trigonal AgCo2 intermetallic [P-3m1] was studied in PBE, where its bulk modulus equals 146 GPa.
Within PBE, B2 ScPt [Pm-3m] is found to have a bulk modulus of 138 GPa.
Si3Ge2Sn [P3m1] was studied in PET-MAD-S 1.6 (machine-learned potential), where its bulk modulus equals 69 GPa.
tetragonal In3P2As [I-4m2] was studied in PET-OMAD-S (machine-learned potential), where its bulk modulus equals 61 GPa.
Within Stillinger-Weber (force field), monoclinic Hg5Zn3S4Se4 [Cm] is found to have a bulk modulus of 69 GPa.
rhombohedral sodium niobium bismuth oxide Na2NbBiO6 [R-3] was studied in MACE-MPA-0 (machine-learned potential), where its bulk modulus equals 118 GPa.
Within SevenNet-l3i5 (machine-learned potential), hexagonal IrCu intermetallic [P63/mmc] is found to have a bulk modulus of 237 GPa.
L21 Ni2CuSn was studied in MACE-MPA-0 (machine-learned potential), where its bulk modulus equals 153 GPa.
In4PSb3 [P-4m2] (on the lattice of In4AsSb3) was studied in PET-MAD-S 1.6 (machine-learned potential), where its bulk modulus equals 43 GPa.
Mo4S4Se3Te [P3m1] was studied in GFN1-xTB (tight binding) (remark: doubtful: it relaxed to a cell whose proportions differ from the given one's by over 8%), where its bulk modulus equals 52 GPa.
orthorhombic Ni3Ag3Ga2 intermetallic [Pmmm] was studied in MACE-MPA-0 (machine-learned potential), where its bulk modulus equals 116 GPa.
CoPdNi2 [Pmm2] was studied in PET-OMat-S (machine-learned potential), where its bulk modulus equals 178 GPa.
Within LDA, Sc2Ge2Te5 [P-3m1] is found to have a bulk modulus of 41 GPa.
Within r2SCAN, orthorhombic indium aluminum nitride In2AlN3 [Immm] (with the lattice vectors of Sc2AlN3) is found to have a bulk modulus of 284 GPa.
InN [F-43m] was studied in PBE, where its bulk modulus equals 120 GPa. In the lab, InN (P63mc) shows a bulk modulus of 126 GPa (powder).
hexagonal titanium tungsten aluminum carbide TiW3Al2C2 [P-6m2] was studied in PBEsol, where its bulk modulus equals 206 GPa.
rhombohedral CdMg4S3Se2 [R3m] was studied in PET-MAD-S 1.6 (machine-learned potential), where its bulk modulus equals 54 GPa.
Cu (copper) was studied in PBE, where its bulk modulus equals 139 GPa. Experiment gives it a bulk modulus of 137.8 GPa.
Within PET-OMat-S (machine-learned potential), cubic lanthanum titanium iron oxide La2TiFeO6 [Fm-3m] is found to have a bulk modulus of 152 GPa.
Within PET-MAD-S 1.6 (machine-learned potential), ilmenite-type zinc metasilicate is found to have a bulk modulus of 212 GPa. When it is measured, the bulk modulus is 216 GPa (ilmenite, static compression XRD).
Within MACE-MPA-0 (machine-learned potential), In4BP4As [Imm2] is found to have a bulk modulus of 73 GPa.
Ag3Cu3Sn2 [Pm] was studied in PET-OMat-S (machine-learned potential), where its bulk modulus equals 84 GPa.
Within PET-OMAD-S+D3(BJ) (machine-learned potential), tetragonal Mg5Se2Te3 [I-4m2] is found to have a bulk modulus of 43 GPa.
K [Im-3m] was studied in rev-vdW-DF2, where its bulk modulus equals 4 GPa. Measurements on K (Im-3m) find a bulk modulus of 3.1 GPa (293 K).